{"formula": "RbMnF4", "sg": "#127", "xc": "r²SCAN+U", "maximum magnetic moment on an individual atom [μ_B]": 3.31, "saturation magnetisation μ_0M_s [T]": 0.48, "magnetic energy difference ΔE = E_other − EFM (lowest-energy other order) [meV per magnetic atom]": 0.0, "experiment": "RbMnF4 (P21/c): ordered moment 2.97 μB (for Mn, 1.5 K, neutron powder diffraction)"}
{"formula": "K2MnVCl6", "sg": "#225", "xc": "r²SCAN+U", "maximum magnetic moment on an individual atom [μ_B]": 4.47, "saturation magnetisation μ_0M_s [T]": 0.37, "magnetic energy difference ΔE = E_other − EFM (lowest-energy other order) [meV per magnetic atom]": 1.8}
{"formula": "SrFe2O4", "sg": "P21/m", "xc": "r²SCAN+U", "maximum magnetic moment on an individual atom [μ_B]": 3.91, "saturation magnetisation μ_0M_s [T]": 0.00, "magnetic energy difference ΔE = E_other − EFM (lowest-energy other order) [meV per magnetic atom]": -48.2}
{"formula": "GdPd4Tl3", "sg": "#229", "xc": "PBE", "maximum magnetic moment on an individual atom [μ_B]": 6.93, "saturation magnetisation μ_0M_s [T]": 0.51, "modulus of the electron spin polarization P(EF) [%]": 5, "magnetic energy difference ΔE = E_other − EFM (lowest-energy other order) [meV per magnetic atom]": 0.0}
{"formula": "La5Sn3C", "sg": "P63/mcm", "xc": "r²SCAN", "maximum magnetic moment on an individual atom [μ_B]": 0.08, "saturation magnetisation μ_0M_s [T]": 0.04, "modulus of the electron spin polarization P(EF) [%]": 50, "magnetic energy difference ΔE = E_other − EFM (lowest-energy other order) [meV per magnetic atom]": 7}
{"formula": "YFe2H6", "sg": "#129", "xc": "r²SCAN", "maximum magnetic moment on an individual atom [μ_B]": 2.87, "saturation magnetisation μ_0M_s [T]": 0.00, "modulus of the electron spin polarization P(EF) [%]": 0.0, "magnetic energy difference ΔE = E_other − EFM (lowest-energy other order) [meV per magnetic atom]": -55}
{"formula": "Ca2CrSbO6", "sg": "#163", "xc": "r²SCAN+U", "maximum magnetic moment on an individual atom [μ_B]": 2.51, "saturation magnetisation μ_0M_s [T]": 0.00, "magnetic energy difference ΔE = E_other − EFM (lowest-energy other order) [meV per magnetic atom]": -1, "experiment": "Ca2CrSbO6 (P21/c): ordered moment 2.564 μB (for Cr, 2 K, neutron powder diffraction), saturation moment per atom 0.236 μB (powder, 5 K, magnetometry)"}
{"formula": "Cu3ZnAsO8", "sg": "R-3m", "xc": "r²SCAN", "maximum magnetic moment on an individual atom [μ_B]": 0.97, "saturation magnetisation μ_0M_s [T]": 0.00, "modulus of the electron spin polarization P(EF) [%]": 0.0, "magnetic energy difference ΔE = E_other − EFM (lowest-energy other order) [meV per magnetic atom]": -18.6}
{"formula": "Ca3Fe2O5Br2", "sg": "I4mm", "xc": "r²SCAN+rVV10", "maximum magnetic moment on an individual atom [μ_B]": 3.56, "saturation magnetisation μ_0M_s [T]": 0.00, "magnetic energy difference ΔE = E_other − EFM (lowest-energy other order) [meV per magnetic atom]": -307}
{"formula": "SrFe2As2", "sg": "#139", "xc": "PBE", "maximum magnetic moment on an individual atom [μ_B]": 1.86, "saturation magnetisation μ_0M_s [T]": 0.00, "modulus of the electron spin polarization P(EF) [%]": 0.0, "magnetic energy difference ΔE = E_other − EFM (lowest-energy other order) [meV per magnetic atom]": -63, "experiment": "ordered moment 0.94 μB (for Fe)"}
{"formula": "MnSbO4", "sg": "I41md", "xc": "r²SCAN+U", "remark": "the magnetic order is undecided", "maximum magnetic moment on an individual atom [μ_B]": 3.40, "saturation magnetisation μ_0M_s [T]": 0.71, "modulus of the electron spin polarization P(EF) [%]": 100, "magnetic energy difference ΔE = E_other − EFM (lowest-energy other order) [meV per magnetic atom]": 1.9}
{"formula": "Y2Ni2BeGe2", "sg": "#139", "xc": "r²SCAN+rVV10", "maximum magnetic moment on an individual atom [μ_B]": 0.12, "saturation magnetisation μ_0M_s [T]": 0.08, "modulus of the electron spin polarization P(EF) [%]": 15, "magnetic energy difference ΔE = E_other − EFM (lowest-energy other order) [meV per magnetic atom]": 33}